Simulation summary

According to r2SCAN, LiMg2TcN4 (Pmn21) has a formation energy of -0.70 eV/atom. At the PBE level, PaRh6As4 (P-6m2) shows a magnetic moment of 0.00 μB/atom. At the optB88-vdW level, TaW₂S₆ (#8) shows a density of 7.30 g/cm³ and a states at Fermi level of 0.37 per eV per atom. According to r2SCAN, ZrRu₂Si₂ (#139) has a volume of 15.5 Å³/atom. According to r2SCAN, Pb₃Zn₁₇S₁₇ (#156) (wavelength: 555, thickness: 200) has a least plasma energy over polarisations of 0.00 eV, a ratio of the second-greatest to the greatest of the three principal plasma energies of 1, a reflectance at 555 nm of 19 %, a plasmonic quality −ε1/ε2 at 555 nm of 0.00, a lightness L* of 51 and a redness a* of 4. According to r²SCANh, KNa₂BP₂ (#12) has a formation energy of -0.49 eV/atom. At the r2SCAN level, CaPtCd (#62) shows a lowest plasma frequency of any direction of 4.24 eV, a highest plasma frequency of any direction of 4.56 eV, a root-mean-square Fermi velocity of 6.84 10⁵ m/s, a resistivity times mean free path of 17.9 10⁻¹⁶ Ω m², a resistivity times mean free path, along the best axis of 17.1 10⁻¹⁶ Ω m² and a resistivity times mean free path, along the worst axis of 19.5 10⁻¹⁶ Ω m². According to HSE06, NaAu(IO₃)₄ (#5) has a calculated least direct gap of 3.75 eV. Experimentally, NaAu(IO3)4 (P1) has a band gap of 2.6 eV. At the PBEsol level, YCoAlSi (#63) shows a density of 5.04 g/cm³ and a states at Fermi level of 0.76 per eV per atom. According to PBEsol, BaMg₂Se₃ (#9) has a density of 4.08 g/cm³. According to r2SCAN, CsAgCl2 (R-3m) has a magnetic moment of 0.00 μB/atom. According to r²SCAN, Reuss's bound at 300 K, Heusler Co₂MnSi (#225) has a Reuss bulk modulus at 300 K by r2SCAN of 226.8 GPa. At the r2SCAN level, Li₇Ge₂ (#65) shows a formation energy of -0.34 eV/atom. At the PBE0 with 21% exact exchange level, pyrochlore Y₂Ti₂O₇ (#227) (share: 21) shows a band gap by PBE0 with 21% exact exchange of 4.85 eV. According to r2SCAN, RbNaHfF₆ (#33) has a magnetic moment of 0.00 μB/atom. According to r2SCAN, Y2WO6 (P212121) has a formation energy of -3.30 eV/atom. When Y2WO6 (P2/c) is measured, the formation enthalpy is -2929 kJ/mol. According to r²SCAN, for the best-conducting or the mean polarisation, Li₆Al₂Sn (#164) (remark: above a zero of ε1 at 1.02 eV that is too damped to count) has an energy of the lowest plasmon for the best-conducting or the mean polarisation of 12.43 eV. At the r2SCAN level, Na₆Nb₃SbO₄(PO₄)₆ (#1) shows a density of 3.47 g/cm³, an energy above competing phases of 24 meV/atom and a cohesive energy of 5.37 eV/atom. At the r2SCAN level, KPt₇(CN)₁₅ (#5) shows a density of 4.28 g/cm³, an energy above competing phases of 188 meV/atom and a cohesive energy of 5.82 eV/atom. According to r2SCAN, Lu₂O₂(CO₃) (#63) has an electronic permittivity of 3.55, a lowest optical vibration at Γ of 45 cm⁻¹ and a highest vibration at Γ, with the longitudinal shift of 1583 cm⁻¹. At the r²SCAN+rVV10 level, CsNbOF₄ (#75) shows a change of the mean refractive index with pressure of 28.21 10⁻³ per GPa, a largest stress-optic coefficient of 17.2 per TPa, a largest acousto-optic figure of merit for longitudinal sound of 34.67 10⁻¹⁵ s³/kg and a largest Brillouin figure n⁷p²/ρv of 405.9 10⁻⁹ m² s/kg. At the r²SCAN, for the best-conducting or the mean polarisation level, BaSbO₃ (#221) shows a photon energy at which transitions between bands give an ε2 of 1 for the best-conducting or the mean polarisation of 3.93 eV and an energy of the lowest plasmon for the best-conducting or the mean polarisation of 1.96 eV. At the GW (G0W0@r²SCAN) level, CsTa(PO₄)₂ (#148) shows a calculated band gap of 6.80 eV. According to r2SCAN, Ba₂Ni₃ (#164) (remark: the magnetic order is undecided) has a magnetic moment of 0.09 μB/atom. According to r2SCAN, Ti₂CuH₃ (#139) has a density of 5.07 g/cm³, an energy above competing phases of 224 meV/atom, a cohesive energy of 3.59 eV/atom and a states at Fermi level of 0.28 per eV per atom. At the HSE06 level, Bi4SiO4(CO3)4 (I-42d) shows a volume of 17.6 Å³/atom. According to r2SCAN, Ba(BH₄)I (#160) has a density of 3.61 g/cm³, an energy above competing phases of -5 meV/atom and a cohesive energy of 3.51 eV/atom. According to HSE06, Cs₂Ti₂O₅ (#12) has a calculated band gap of 5.27 eV. At the r²SCAN+rVV10 level, Rb₄Sb₂O₅ (#11) shows a formation energy of -1.69 eV/atom. At the PBEsol level, Ca3BC2 (P42/mnm) shows a density of 2.56 g/cm³ and a states at Fermi level of 0.52 per eV per atom. At the r2SCAN level, NaSrLaBr₆ (#143) shows a density of 4.57 g/cm³, an energy above competing phases of 5 meV/atom and a cohesive energy of 3.87 eV/atom. At the time-dependent LDA level, NbReB2 (Amm2) shows a main peak of electron energy loss by TDDFT of 25.7 eV.